Calculated properties

BaNpO4 [Pbcm]; DFT-r2SCAN; shear modulus: 42 GPa; modulus of elasticity: 112 GPa
YZnPO [R-3m]; the study of doping limits (r2SCAN, against HSE06's band edges); upper limit of the Fermi level under n-type doping, measured down from the CBM: 0.66 eV; p-type doping limit above the VBM: -0.70 eV; lower of the n-type and p-type doping limits: -0.70 eV
trechmannite (AgAsS2); DFT-HSE06; HSE06 hole complexity factor: 4.6; minimum effective mass of holes over all directions at the HSE06 level: 1.78 m_0; HSE06-calculated hole mass mh along the highest-mass direction: 1.89 m_0; smallest HSE06-calculated vertical energy distance from the hole band to the next band near the VB edge: 0.01 eV; assured hole Fermi surface complexity factor (HSE06): 4.6; assured hole density-of-states effective mass (HSE06): 5.08 m_0
TiNiSi-type MnCoSi; DFT-r2SCAN; formation energy per atom: -0.46 eV atom⁻¹
Fe3Co7 [C2/m]; r2SCAN+rVV10; mass density: 8.66 g/cm³; signed distance to the hull of all other phases (positive above): 17 meV per atom; E_coh: 5.09 eV atom⁻¹; DOS at the Fermi level: 0.70 per eV per atom
Ca23Ge4VO32 [Cmmm]; DFT-HSE06; mass density: 3.59 g/cm³; signed distance to the hull of all other phases (positive above): 85 meV per atom
AgAl31Sb8As24 [R3m]; DFT-HSE06; calculated electronic band gap: 0.00 eV
Ag2HgGeTeSe3 [Cm], Br in an interstitial position; the study of a defect (r2SCAN+rVV10, against HSE06's band edges); defect formation energy E_f (EF at midgap, most favorable chemical potentials): 1.77 eV; interstitial formation energy at mid-gap (elemental reference): 0.69 eV
wolframite-type MgMoO4; DFT-HSE06; calculated direct band gap: 4.10 eV; calculated Eg (with SOC): 4.09 eV; mass density: 4.70 g/cm³; signed distance to the hull of all other phases (positive above): 40 meV per atom [measured: MgMoO4 (C2/m): optical gap 4.97 eV (the energy at which the edge's Urbach tails converge, from 100 to 500 K, by optical absorption, on a single crystal), band gap 4.97 eV (single crystal, optical absorption edge)]
LaPt3Ga2(30-31) slab [P6/mmm]; DFT-r2SCAN; WF: 3.99 eV
Pb24O23Se [Amm2]; HSE06+D3; calculated Eg (with SOC): 1.85 eV; mass density: 9.45 g/cm³; signed distance to the hull of all other phases (positive above): 35 meV per atom
AgCd2InS4 [Pmn21]; DFT-r2SCAN; V/N: 25.0 Å3/atom
Rb2MgSiTe4 [I-42m]; DFT-HSE06; calculated direct band gap: 2.18 eV; calculated Eg (with SOC): 1.87 eV
In3Al5O12 [Ia-3d]; DFT-HSE06; calculated direct band gap: 4.32 eV; mass density: 5.40 g/cm³; signed distance to the hull of all other phases (positive above): 58 meV per atom
Lu4Hf3O12 [P-1], site: Lu3; PBEsol ΔSCF, scaled to measurement; predicted lowest Ce³⁺ 4f → 5d excitation energy: 2.85 eV
stannite CuZn2InS4 [I-42m]; r2SCAN, averaged at 300 K, over all directions; average hole effective mass: 1.07 m_0
BaAl2Sb2O7 [R32]; r2SCAN+rVV10; hole polaron level above the VBM: 2.06 eV; EST (hole): 0.66 eV
Cu8Al [I4/mmm]; DFT-r2SCAN; mass density: 8.43 g/cm³; signed distance to the hull of all other phases (positive above): 6 meV per atom; E_coh: 3.95 eV atom⁻¹; DOS at the Fermi level: 0.30 per eV per atom
Hg2O(NO3) [P21/c], (102)-oriented surface; r2SCAN+rVV10; EA (semi-local DFT): 4.95 eV; depth of the valence band maximum below the vacuum level in semilocal DFT: 6.80 eV
CdAl4Sb4S [R3m]; HSE06 with spin-orbit coupling where it matters, at 300 K; density of states effective mass of holes calculated with the HSE06 hybrid functional: 0.42 m_0
BaCu2As2 [I4/mmm]; DFT-r2SCAN; formation energy per atom: -0.61 eV atom⁻¹
FeMoO4 [P-1], (010) surface; r2SCAN+rVV10; EA (semi-local DFT): 4.00 eV; depth of the valence band maximum below the vacuum level in semilocal DFT: 4.17 eV
HfWO4 [P2/c]; DFT-r2SCAN; formation energy per atom: -2.77 eV atom⁻¹
Mg7Ta16VO48 [Fmmm]; DFT-HSE06 (remark: the magnetic order is undecided); net spin moment: 0.04 μB/atom